First-principles data

When TiSi2-type titanium digermanide (compare: elements) is calculated with RPBE, the GGA-RPBE atomic volume is 16.56 A^3/atom and the formation energy computed using the RPBE functional is -0.379 eV per atom. In the lab, it shows a volume of 15.97 Å³/atom (diffraction).

When NbPS [Immm] (compare: mixture) is calculated with RPBE, the GGA-RPBE atomic volume is 16.68 A^3/atom and the formation energy computed using the RPBE functional is -0.753 eV per atom. In the lab, it shows a volume of 16.08 Å³/atom (diffraction).

When LuCCl [C2/m] (compare: mixture) is calculated with RPBE, the GGA-RPBE atomic volume is 22.56 A^3/atom and the formation energy computed using the RPBE functional is -1.140 eV per atom.

We ran RPBE on SmPt2B2C [I4/mmm] (compare: mixture) (remark: 4f levels left out) and found that its GGA-RPBE atomic volume is 13.45 A^3/atom and its formation energy computed using the RPBE functional is -0.607 eV per atom.

When VOF3 (vanadium(V) oxyfluoride) [Cc] (compare: structure) is calculated with RPBE, the GGA-RPBE atomic volume is 25.81 A^3/atom and the formation energy computed using the RPBE functional is -2.676 eV per atom. Measurements on VOF3 (P21/c) find a volume of 13.02 Å³/atom (183 K, diffraction).

When Zr2RePd [Fm-3m] (compare: structure) is calculated with RPBE, the GGA-RPBE atomic volume is 18.66 A^3/atom and the formation energy computed using the RPBE functional is -0.447 eV per atom.

We ran RPBE on Ca2Pd8As [P4/mmm] (compare: mixture) and found that its GGA-RPBE atomic volume is 18.01 A^3/atom and its formation energy computed using the RPBE functional is -0.502 eV per atom.

We ran RPBE on ThRu3Si2 [P6/mmm] (compare: mixture) and found that its GGA-RPBE atomic volume is 16.82 A^3/atom and its formation energy computed using the RPBE functional is -0.723 eV per atom.

When Gd2Pt [Pnma] (compare: elements) is calculated with RPBE, the GGA-RPBE atomic volume is 26.91 A^3/atom, the formation energy computed using the RPBE functional is -0.875 eV per atom and the maximum local magnetic moment (RPBE) is 7.02 μ_B. Measurements on it find a volume of 25.52 Å³/atom (diffraction).

When CrOBr (chromium oxybromide) [Pmmn] (compare: mixture) is calculated with RPBE, the GGA-RPBE atomic volume is 22.07 A^3/atom, the formation energy computed using the RPBE functional is -1.340 eV per atom and the maximum local magnetic moment (RPBE) is 2.47 μ_B. When it is measured, the volume is 17.40 Å³/atom (diffraction).

When Hf2Ni3Ge4 [Cmce] (compare: mixture) is calculated with RPBE, the GGA-RPBE atomic volume is 15.21 A^3/atom and the formation energy computed using the RPBE functional is -0.472 eV per atom.

When Ni2Sb [Pnma] (compare: mixture) is calculated with RPBE, the GGA-RPBE atomic volume is 14.77 A^3/atom and the formation energy computed using the RPBE functional is -0.050 eV per atom.

When Hf5GaGe3 [P63/mcm] (compare: mixture) is calculated with RPBE, the GGA-RPBE atomic volume is 19.03 A^3/atom and the formation energy computed using the RPBE functional is -0.579 eV per atom.

When Mo3Ge4Si2 [Pnma] (compare: mixture) is calculated with RPBE, the GGA-RPBE atomic volume is 15.66 A^3/atom and the formation energy computed using the RPBE functional is -0.234 eV per atom.

When ZrFeAs [P-62m] (compare: mixture) is calculated with RPBE, the GGA-RPBE atomic volume is 16.10 A^3/atom, the formation energy computed using the RPBE functional is -0.698 eV per atom and the maximum local magnetic moment (RPBE) is 1.92 μ_B.

We ran RPBE on ZrTiN2 [R-3m] (compare: mixture) and found that its GGA-RPBE atomic volume is 11.06 A^3/atom and its formation energy computed using the RPBE functional is -1.490 eV per atom.

We ran RPBE on TiNiGe [Pnma] (compare: structure) and found that its GGA-RPBE atomic volume is 14.37 A^3/atom and its formation energy computed using the RPBE functional is -0.647 eV per atom.

When BaBeSi [P63/mmc] (compare: mixture) is calculated with RPBE, the GGA-RPBE atomic volume is 24.91 A^3/atom and the formation energy computed using the RPBE functional is -0.149 eV per atom.